With SG4, we obtain for Cs2MgFeH6 (P-3m1) a K0 of 21 GPa.
With DFT-PBEsol, we obtain for the (010) surface of V3C2 (Cmcm) (film thickness 13.9 Å) a specific surface energy of 4.10 J/m2.
With DFT (r2SCAN), we obtain for In3Au2Sb5 (C2/m) a DOS within ~0.4 eV of EF of 0.502 states/eV per atom.
Calculations on the (110) surface of M-YTaO4 (C2/c) (4.7 Å film) with hybrid DFT (HSE06) yield a specific surface energy of 1.04 J/m2.
With DFT (r2SCAN), we obtain for the (010) surface of YScSb2 (Pmmn) (film thickness 12.0 Å) a DOS within ~0.2 eV of EF of 0.096 states/eV per atom.
Calculations on Fe-site Ir (IrFe) in L12 FePd3 (1 out of 8) with DFT-PBEsol yield an energy of substitution of 1.02 eV.
With DFT (r2SCAN), we obtain for In substituting for Mo in MoP2 (Cmc21) (1 in 12) a unit cell dimension a of 3.205 Å, a unit-cell parameter b of 11.27 Å, a lattice parameter c of 5.027 Å, a mean distance between the dopant and its 7 nearest neighbours of 2.676 Å and a change in cell volume per atom of 2.495 %.
Calculations on the (100) surface of ordered CdSn0.5Si0.5P2 (I-4) (film thickness 14.4 Å) with DFT (LDA) yield a CBM depth below vacuum of 4.24 eV.
Calculations on Ga-site Hg (HgGa) in LaRh3Ga2 (P6/mmm) (8.33% Hg-doped) with DFT (r2SCAN) yield a unit cell dimension a of 5.645 Å, a lattice parameter c of 3.849 Å, a mean distance between the dopant and its 6 nearest neighbours of 2.650 Å and a change in cell volume per atom of 1.283 %.
Calculations on the (110) surface of Cu2HgGeSe2Te2 (Fmm2) (film thickness 6.0 Å) with DFT (LDA) yield an ionization potential (IP) of 5.11 eV.
Calculations on ZrTi5C6 (C2/m) with hybrid DFT (HSE06) yield a DOS within ~0.4 eV of EF of 0.100 states/eV per atom.
With hybrid DFT (HSE06), we obtain for the (100) surface of Ir2Pt (I4/mmm) (film thickness 9.6 Å) (remark: doubtful: it includes the strain energy of another functional's geometry) a specific surface energy of 2.88 J/m2.
Calculations on Ti2Ta2Ru3Cu (R3m) with hybrid DFT (HSE06) yield a DOS within ~0.2 eV of EF of 0.374 states/eV per atom.
With DFT-PBEsol, we obtain for Pu2BiSb (P4/mmm) a calculated energy band gap of 0.00 eV.
Calculations on Ge-site As (AsGe) in Al2GeS (I-42d) (1 out of 8) with LAK (remark: doubtful) yield a total magnetization of the cell of 0.338 Bohr magnetons and a maximum spin magnetic moment on a single atom of 0.004 Bohr magnetons.
Calculations on Ca-site Na (NaCa) in PbFCl-type calcium hydride chloride (1 out of 8) with MS-PBEl yield a total magnetization of the cell of 1 Bohr magnetons and a maximum spin magnetic moment on a single atom of 0.057 Bohr magnetons.
Calculations on the (10-10) surface of Zr6SiSb2 (P-62m) (film thickness 19.5 Å) with DFT (r2SCAN) yield a nearest-neighbor distance averaged over all atoms of 2.824 Å, a slab thickness d between the centres of the outermost atoms of 17.71 Å and a separation of the closest pair of atoms of 2.677 Å.
With r2SCAN+SOC, we obtain for ordered Mg2PdGa0.5Al0.5 (P-6m2) a DOS within ~0.2 eV of EF of 0.302 states/eV per atom.
With PET-OMat-S (machine-learned potential), we obtain for Mg3HgTeSe3 (R3m) an average volume per atom of 29.5 A^3/atom.
With hybrid DFT (HSE06), we obtain for the (110) surface of Ti3TaCoAl5 (P4mm) (film thickness 5.9 Å) (remark: doubtful: the cells may be in different spin or electronic states, so their differences needn't come from the stated change) a work function of 4.16 eV.
With DFT (r2SCAN), we obtain for Mg-site Zn (ZnMg) (site 2 of 3) in Mg3Cd3Se2Te4 (P3m1) (1 out of 9) an energy of substitution of 1.08 eV.
Calculations on a two-dimensional structure of Hf3SnS8 (P2/m) (2-layer-thick film) with r2SCAN+D3(BJ) yield an ionization potential (IP) of 6.84 eV.
With hybrid DFT (HSE06), we obtain for neutral S on the Se site (SSe) (site 2 of 5) in a sheet of Hf2TaSSe5 (simulation box of 27 atoms) (remark: doubtful) a DOS within ~0.4 eV of EF of 0.292 states/eV per atom.
Calculations on a (10-10) film of CoPt2O6 (about 13 Å thick (on the ordered crystal's own axes)) with DFT-PBEsol yield a unit cell dimension a of 4.097 Å, a unit-cell parameter b of 5.089 Å, a nearest-neighbor distance averaged over all atoms of 1.945 Å and a thickness excluding van der Waals radii of 11.62 Å.
Calculations on a (100) surface slab of Pb2SnS3 (around 8 Å thick, {110} surface in the parent cubic setting, substitutional Cd on the outermost Pb sites) with hybrid DFT (HSE06) yield an ionization potential (IP) of 5.35 eV.
Calculations on O substituting for N in NH4At (P-43m) (1 in 8) with DFT (r2SCAN) yield a unit cell dimension a of 4.441 Å and a mean distance between the dopant and its 4 nearest neighbours of 1.145 Å.
Calculations on a (100) surface slab of BaYb2NiO5 (~7 Å thick, outermost Ni replaced by Co) with DFT-PBEsol yield a DOS within ~0.2 eV of EF of 1.809 states/eV per atom, an electron spin polarization in an energy window around EF of -98.14 % and a maximum spin magnetic moment on a single atom of 1.217 Bohr magnetons.
With DFT-PBEsol, we obtain for the (10-11) surface of Na2ThAs2 (P-3m1) (film thickness 13.7 Å) a specific surface energy of 1.42 J/m2.
With r2SCAN-L, we obtain for Cd4GaP7 (P1) (dopants on nearby sites) a calculated widest DOS gap near the Fermi level EF of 0.587 eV and a calculated occupied-unoccupied gap of 0.587 eV.
Calculations on S-site As (AsS) in Ba3SSe2 (C2/c) (1 out of 6) with hybrid DFT (HSE06) yield a calculated widest DOS gap near the Fermi level EF of 1.065 eV, a calculated occupied-unoccupied gap of 1.006 eV and a total magnetization of the cell of 1 Bohr magnetons.
With DFT (r2SCAN), we obtain for N-site H (HN) in Al6C3N2 (R-3m) (1 out of 8) (remark: doubtful: the result may have an error that comes from the set-up or the analysis) a mean distance between the dopant and its 4 nearest neighbours of 1.983 Å.
Calculations on Pd2In (Pnma) with PET-OMAD-S (machine-learned potential) yield an E_f of -0.53 eV per atom. Experimentally, it has a formation enthalpy of -181.2 kJ/mol (powder, 320 K, liquid-tin solution calorimetry).